Computed values

Formula, Symmetry, Case, Theory, Remark, Result, experiment
ordered FrCs0.5K1.5I3, C2/m, -, PET-MAD-S 1.6+D3(BJ) (machine-learned potential), -, formation energy from the elements -1.90 eV/atom, -
InRuSc2, P4/mmm, under 1 GPa, PET-OMAD-S (machine-learned potential), -, minimum optical phonon frequency ω_min at the Γ point (imaginary modes negative) 114.7 1/cm, -
BaBiSe3, C2/m, -, hybrid DFT (HSE06), -, volume per atom 35.1 Å^3/atom, BaBiSe3 (P212121): volume = 30.14 Å³/atom (diffraction)
Ir2La, Fd-3m, -, vdW-DF-C09, without LO-TO splitting, highest Γ-point phonon frequency 209 1/cm, -
CaPdZn6, P4/mmm, -, hybrid DFT (HSE06), -, computed energy band gap 0.00 eV, -
Li2Sr2PAs, P-6m2, -, PET-OMat-S (machine-learned potential), -, C44 34.78 GPa; Poisson's ratio (Hill) 0.178; longitudinal sound speed in the polycrystalline material 4.944 km s⁻¹; transverse sound velocity vt of the polycrystalline aggregate 3.095 km s⁻¹; Debye temperature derived from elastic moduli 356.1 K, -
Al2SrTe4, I422, "under biaxial strain of -2.25% in the (001) plane, other dimensions fixed", hybrid DFT (HSE06), -, computed min. direct gap 2.299 eV, -
WC-type ZrTe, -, uniaxial strain ε = +1.5% along [11-20], N12-SX, -, volume per atom 23.7 Å^3/atom, unstrained ZrTe (P-6m2): volume = 23.68 Å³/atom (diffraction)
In4As2NP, Cm, uniaxial strain ε = +2% along [001], DFT-PBEsol, without LO-TO splitting, highest Γ-point phonon frequency 444 1/cm, -
In3GaN3Sb, Pm, -, PET-MAD-S 1.6 (machine-learned potential), without LO-TO splitting, highest Γ-point phonon frequency 629 1/cm, -
Ga2InB2As5, R3m, under 6 GPa, DFT (r2SCAN), without LO-TO splitting, highest Γ-point phonon frequency 656 1/cm, -
TlBaO6I, P312, -, HISS+SOC, -, conduction-band effective mass 0.47 m_0, -